r²SCAN run on Cs4ZnSnBi2Te2 [C2, no. 5] finished: κph,a (300 K, r2SCAN BTE) = 0.29 W/(m K), κph(300 K) parallel to b from the Peierls–Boltzmann equation at the r²SCAN level = 0.29 W/(m K), r2SCAN BTE lattice thermal conductivity along c at 300 K = 0.46 W/(m K), Λ50 at 300 K (phonon BTE, r2SCAN) = 13.5 nm, isotopically pure average lattice thermal conductivity at 300 K (r2SCAN, BTE) = 0.33 W/(m K), 4ph scattering rate Γ_4ph normalised by the total rate for heat-carrying modes at 300 K (BTE with r2SCAN force constants) = 10.5 %
r2SCAN+rVV10 run on In3AsSe3 [Cm, no. 8] finished: κph,a (300 K, r2SCAN BTE) = 1.88 W/(m K), κph(300 K) parallel to b from the Peierls–Boltzmann equation at the r²SCAN level = 3.46 W/(m K), r2SCAN BTE lattice thermal conductivity along c at 300 K = 1.72 W/(m K), Λ50 at 300 K (phonon BTE, r2SCAN) = 21.5 nm, isotopically pure average lattice thermal conductivity at 300 K (r2SCAN, BTE) = 2.35 W/(m K), 4ph scattering rate Γ_4ph normalised by the total rate for heat-carrying modes at 300 K (BTE with r2SCAN force constants) = 34.1 %
r2SCAN+rVV10 run on defect chalcopyrite CdGa2Te4 [I-4] finished: κph,a (300 K, r2SCAN BTE) = 3.32 W/(m K), κph(300 K) parallel to b from the Peierls–Boltzmann equation at the r²SCAN level = 3.32 W/(m K), r2SCAN BTE lattice thermal conductivity along c at 300 K = 3.84 W/(m K), Λ50 at 300 K (phonon BTE, r2SCAN) = 76.8 nm, isotopically pure average lattice thermal conductivity at 300 K (r2SCAN, BTE) = 3.55 W/(m K), 4ph scattering rate Γ_4ph normalised by the total rate for heat-carrying modes at 300 K (BTE with r2SCAN force constants) = 10.1 %
r²SCAN run on wolframite-type ScTaO4 [P2/c] finished: κph,a (300 K, r2SCAN BTE) = 9.72 W/(m K), κph(300 K) parallel to b from the Peierls–Boltzmann equation at the r²SCAN level = 6.74 W/(m K), r2SCAN BTE lattice thermal conductivity along c at 300 K = 11.86 W/(m K), Λ50 at 300 K (phonon BTE, r2SCAN) = 41.7 nm, isotopically pure average lattice thermal conductivity at 300 K (r2SCAN, BTE) = 9.45 W/(m K), 4ph scattering rate Γ_4ph normalised by the total rate for heat-carrying modes at 300 K (BTE with r2SCAN force constants) = 3.3 %
r2SCAN+rVV10 run on perovskite barium zirconium sulfide [Pnma, no. 62] finished: κph,a (300 K, r2SCAN BTE) = 1.97 W/(m K), κph(300 K) parallel to b from the Peierls–Boltzmann equation at the r²SCAN level = 2.11 W/(m K), r2SCAN BTE lattice thermal conductivity along c at 300 K = 1.84 W/(m K), Λ50 at 300 K (phonon BTE, r2SCAN) = 6.8 nm, isotopically pure average lattice thermal conductivity at 300 K (r2SCAN, BTE) = 1.99 W/(m K), 4ph scattering rate Γ_4ph normalised by the total rate for heat-carrying modes at 300 K (BTE with r2SCAN force constants) = 9.0 %; vs measured: thermal conductivity = 1.55 W/(m K) (295 K, time-domain thermoreflectance)
r2SCAN+rVV10 run on Al2BiP [I-42d] finished: κph,a (300 K, r2SCAN BTE) = 24.13 W/(m K), κph(300 K) parallel to b from the Peierls–Boltzmann equation at the r²SCAN level = 24.13 W/(m K), r2SCAN BTE lattice thermal conductivity along c at 300 K = 20.27 W/(m K), Λ50 at 300 K (phonon BTE, r2SCAN) = 748.4 nm, isotopically pure average lattice thermal conductivity at 300 K (r2SCAN, BTE) = 22.84 W/(m K), 4ph scattering rate Γ_4ph normalised by the total rate for heat-carrying modes at 300 K (BTE with r2SCAN force constants) = 9.7 %
r2SCAN+rVV10 run on luzonite-type In0.75Ga0.25As [P-43m, no. 215] finished: κph,a (300 K, r2SCAN BTE) = 18.07 W/(m K), κph(300 K) parallel to b from the Peierls–Boltzmann equation at the r²SCAN level = 18.07 W/(m K), r2SCAN BTE lattice thermal conductivity along c at 300 K = 18.07 W/(m K), Λ50 at 300 K (phonon BTE, r2SCAN) = 286.1 nm, isotopically pure average lattice thermal conductivity at 300 K (r2SCAN, BTE) = 18.11 W/(m K), 4ph scattering rate Γ_4ph normalised by the total rate for heat-carrying modes at 300 K (BTE with r2SCAN force constants) = 15.0 %; vs measured: In0.75Ga0.25As (alloy, F-43m): thermal conductivity = 8 W/(m K) (polycrystal, 300 K)
r2SCAN+rVV10 run on β-germanium(IV) sulfide [P21/c, no. 14] finished: κph,a (300 K, r2SCAN BTE) = 1.57 W/(m K), κph(300 K) parallel to b from the Peierls–Boltzmann equation at the r²SCAN level = 1.56 W/(m K), r2SCAN BTE lattice thermal conductivity along c at 300 K = 0.47 W/(m K), Λ50 at 300 K (phonon BTE, r2SCAN) = 14.9 nm, isotopically pure average lattice thermal conductivity at 300 K (r2SCAN, BTE) = 1.24 W/(m K), 4ph scattering rate Γ_4ph normalised by the total rate for heat-carrying modes at 300 K (BTE with r2SCAN force constants) = 22.0 %
r²SCAN run on BeGaBO4 [R-3, no. 148] finished: κph,a (300 K, r2SCAN BTE) = 11.81 W/(m K), κph(300 K) parallel to b from the Peierls–Boltzmann equation at the r²SCAN level = 11.81 W/(m K), r2SCAN BTE lattice thermal conductivity along c at 300 K = 17.52 W/(m K), Λ50 at 300 K (phonon BTE, r2SCAN) = 120.4 nm, isotopically pure average lattice thermal conductivity at 300 K (r2SCAN, BTE) = 13.87 W/(m K), 4ph scattering rate Γ_4ph normalised by the total rate for heat-carrying modes at 300 K (BTE with r2SCAN force constants) = 2.8 %
r²SCAN run on Cu2ZnSnSe2S2 [Fmm2, no. 42] finished: κph,a (300 K, r2SCAN BTE) = 7.32 W/(m K), κph(300 K) parallel to b from the Peierls–Boltzmann equation at the r²SCAN level = 8.14 W/(m K), r2SCAN BTE lattice thermal conductivity along c at 300 K = 6.14 W/(m K), Λ50 at 300 K (phonon BTE, r2SCAN) = 198.8 nm, isotopically pure average lattice thermal conductivity at 300 K (r2SCAN, BTE) = 7.29 W/(m K), 4ph scattering rate Γ_4ph normalised by the total rate for heat-carrying modes at 300 K (BTE with r2SCAN force constants) = 17.0 %
r2SCAN+rVV10 run on cristobalite-like germanium diselenide [I-42d, no. 122] finished: κph,a (300 K, r2SCAN BTE) = 3.02 W/(m K), κph(300 K) parallel to b from the Peierls–Boltzmann equation at the r²SCAN level = 3.02 W/(m K), r2SCAN BTE lattice thermal conductivity along c at 300 K = 4.75 W/(m K), Λ50 at 300 K (phonon BTE, r2SCAN) = 27.5 nm, isotopically pure average lattice thermal conductivity at 300 K (r2SCAN, BTE) = 3.72 W/(m K), 4ph scattering rate Γ_4ph normalised by the total rate for heat-carrying modes at 300 K (BTE with r2SCAN force constants) = 12.0 %
r2SCAN+rVV10 run on Ge3TeSe2 [P3m1] finished: κph,a (300 K, r2SCAN BTE) = 2.55 W/(m K), κph(300 K) parallel to b from the Peierls–Boltzmann equation at the r²SCAN level = 2.55 W/(m K), r2SCAN BTE lattice thermal conductivity along c at 300 K = 1.23 W/(m K), Λ50 at 300 K (phonon BTE, r2SCAN) = 7.9 nm, isotopically pure average lattice thermal conductivity at 300 K (r2SCAN, BTE) = 2.14 W/(m K), 4ph scattering rate Γ_4ph normalised by the total rate for heat-carrying modes at 300 K (BTE with r2SCAN force constants) = 10.4 %